Simulation summary

Formula, Symmetry, System, experiment, Method, Remark, Result
Ru6Hf2C, "Fm-3m, no. 225", -, -, DFT-PBEsol, -, wavenumber of the lowest-lying optical phonon at the Brillouin zone centre (negative if imaginary) 98.39 1/cm; EPC constant λ 0.511; electron mean free path at 300 K 5.018 nm
ordered Rb0.5K0.5LiSe, "P4mm, no. 99", -, -, DFT-PBEsol, -, ε_s 9
AgPd2Sc3, "P4/mmm, no. 123", -, -, SG4, -, mean density of states in a window of roughly ±0.2 eV centred on E_F 0.742 states/eV per atom
NbAs, "I4_1md, no. 109", -1.2% biaxial strain in the (100) plane, -, DFT (r2SCAN), -, "energy relative to the unstrained structure 4.254 meV atom⁻¹; average in-plane normal stress (+ tensile, − compressive) -3.296 GPa"
Sr2SbH, "P4/nmm, no. 129", -, -, TASK, -, CBM effective mass 0.53 mₑ
Be4ZnCd3Se8, P1, -, -, DFT-PBEsol, -, atomic volume 21 Å³ per atom
Tl2S, P-3m1, on the lattice of Tl2Se, -, hybrid DFT (HSE06), -, wavenumber of the lowest-lying optical phonon at the Brillouin zone centre (negative if imaginary) 40.41 1/cm
CuZnBa2P2, "P-6m2, no. 187", -, -, DFT-PBEsol, -, "Drude ħω_p (c-axis component) 1.115 eV; direction-averaged ρλ 24.80 10⁻¹⁶ Ω m²; basal-plane ρλ 17.97 10⁻¹⁶ Ω m²; c-axis resistivity scaling figure of merit (ρ_0λ) 103.0 10⁻¹⁶ Ω m²; Poisson's ratio (Voigt–Reuss–Hill average) 0.235; speed of sound (longitudinal, polycrystalline) 4.539 km s⁻¹"
L10 VIr, P4/mmm, -, -, DFT (r2SCAN), -, wavenumber of the lowest-lying optical phonon at the Brillouin zone centre (negative if imaginary) 172.5 1/cm
Be4SO3, "Amm2, no. 38", -2% biaxial strain in the (001) plane, -, DFT (r2SCAN), -, wavenumber of the lowest-lying optical phonon at the Brillouin zone centre (negative if imaginary) 142.6 1/cm; mean electronic dielectric constant ε_∞ 3.694; long-wavelength refractive index n_∞ averaged over polarisation directions 1.922
Ag4V, "C2/m, no. 12", -, -, HISS, -, net magnetic moment μ 0.0 Bohr magnetons per atom
ZrS3, P21/m, +2.25% uniaxial strain along [100], "unstrained ZrS3 (P21/m): band gap 2.0 eV (roughly, at an unstated temperature)", GFN1-xTB (tight binding), doubtful: it relaxed to a cell whose proportions differ from the given one's by over 8%, calculated energy gap 1.1 eV
CoNbSi, "F-43m, no. 216", "+4.5% uniaxial strain along [111], other dimensions held", -, DFT (LDA), -, energy relative to the unstrained structure 30.64 meV atom⁻¹; axial stress under uniaxial loading (tensile positive) 14.79 GPa
BaBO3, "P1, no. 1", at 1.5 GPa, -, hybrid DFT (HSE06), -, calculated energy gap 5.3 eV
ordered Sc0.5In0.5N, "P-3m1, no. 164", -, -, hybrid DFT (HSE06), -, calculated energy gap 1.8 eV
ordered Mg0.5Zn0.5Te, "P-4m2, no. 115", -2.4% uniaxial strain along [001], -, DFT (LDA), -, energy relative to the unstrained structure 1.681 meV atom⁻¹; axial stress under uniaxial loading (tensile positive) -0.720 GPa